r²SCAN+rVV10 run on PtLa2I2 in R-3m finished: theoretical density = 6.86 g/cc, cohesive energy of the solid = 4.99 eV atom⁻¹, electronic density of states at the Fermi level N(EF) = 0.22 per eV per atom
r²SCAN+rVV10 run on PbAsF7 in C2/m finished: average volume per atom = 14 Å^3/atom [measured: PbAsF7 (P-1): volume = 13.17 Å³/atom (diffraction)]